Simulation summary

Calculations on orthorhombic LaCuInGa2 in Imm2 with DFT (r2SCAN) yield a bulk elastic modulus of 80 GPa.
Calculations on monoclinic LaWO4F in C2/m with DFT (r2SCAN) yield a bulk elastic modulus of 64 GPa.
With r2SCAN+rVV10, we obtain for monoclinic La5AuS4 in C2/m a bulk elastic modulus of 79 GPa.
Calculations on Ag2ZnCoF6 in P21/c with r2SCAN+U yield a bulk elastic modulus of 100 GPa.
With DFT (r2SCAN), we obtain for Zr6CrAl2 in P-62m a bulk elastic modulus of 92 GPa.
Calculations on triclinic Ti3TeO8 in P1 with DFT (r2SCAN) yield a bulk elastic modulus of 8 GPa.
Calculations on C5H4O2N4 in P-1 with r2SCAN+rVV10 yield a bulk elastic modulus of 21 GPa.
As measured, Ti5Si3 (P63/mcm) has a bulk modulus of 140 GPa (single crystal, Hill average of elastic constants measured by resonance). With DFT (r2SCAN), we obtain for hexagonal Ti5Si3 a bulk elastic modulus of 148 GPa.
Calculations on orthorhombic KLiCrO4 in Pna21 with DFT (r2SCAN) yield a bulk elastic modulus of 31 GPa.
Calculations on monoclinic Hf7P4 in C2/m with DFT (r2SCAN) yield a bulk elastic modulus of 156 GPa.
With DFT (r2SCAN), we obtain for hexagonal ZrCo6Si4 in P-6m2 a bulk elastic modulus of 210 GPa.
Calculations on hexagonal Y2PtAs2 in P63mc with DFT (r2SCAN) yield a bulk elastic modulus of 100 GPa.
Calculations on monoclinic Rb2ZrTe3 in P21/c with r2SCAN+rVV10 yield a bulk elastic modulus of 16 GPa.
With DFT (r2SCAN), we obtain for ScNiRuSn in F-43m a bulk elastic modulus of 156 GPa.
Calculations on Na2Re3S6 in C2/c with DFT (r2SCAN) yield a bulk elastic modulus of 40 GPa.
Calculations on tetragonal Ti2Nb2Co in I4/mmm with DFT (r2SCAN) yield a bulk elastic modulus of 149 GPa.
With DFT (r2SCAN), we obtain for orthorhombic Sc2IrPdGa4 in Amm2 a bulk elastic modulus of 126 GPa.
With DFT (r2SCAN), we obtain for tetragonal BaCuSi3 in I4mm a bulk elastic modulus of 71 GPa.
Calculations on orthorhombic Ca2Rh3P3 in Pmmn with DFT (r2SCAN) yield a bulk elastic modulus of 135 GPa.
Calculations on La5RhTe4 in I4/mmm with r2SCAN+rVV10 yield a bulk elastic modulus of 56 GPa.
Calculations on C16H16Ag2F6N2O6S4 in P-1 with r2SCAN+rVV10 yield a bulk elastic modulus of 16 GPa.
Calculations on NiP2O7 in P21 with r2SCAN+U yield a bulk elastic modulus of 88 GPa.
Calculations on B2 SmTl with DFT (r2SCAN) yield a bulk elastic modulus of 60 GPa.
With r2SCAN+rVV10, we obtain for MgCdSe2 in Pc a bulk elastic modulus of 46 GPa.
With r2SCAN+U, we obtain for orthorhombic Co2O3F in Cmce a bulk elastic modulus of 192 GPa.
Calculations on Zr6RuAl2 in P-62m with DFT (r2SCAN) yield a bulk elastic modulus of 111 GPa.
With r2SCAN+rVV10, we obtain for tetragonal PrAuSb2 in P4/nmm a bulk elastic modulus of 78 GPa.
Calculations on La2Ag4InAl3 in P-4m2 with DFT (r2SCAN) yield a bulk elastic modulus of 80 GPa.
With DFT (r2SCAN), we obtain for monoclinic K3H5P4O14 in C2/c a bulk elastic modulus of 24 GPa.
When TaSe2 (phase not stated) is measured, the bulk modulus is 44 GPa. Calculations on monoclinic TaSe2 in Pm with r2SCAN+rVV10 yield a bulk elastic modulus of 47 GPa.
Experimentally, LaF3 (P-3c1) has a bulk modulus of 100 GPa. Calculations on hexagonal LaF3 in P63/mmc with DFT (r2SCAN) yield a bulk elastic modulus of 122 GPa.
Calculations on monoclinic Ni4CoO8 in C2/m with r2SCAN+U yield a bulk elastic modulus of 133 GPa.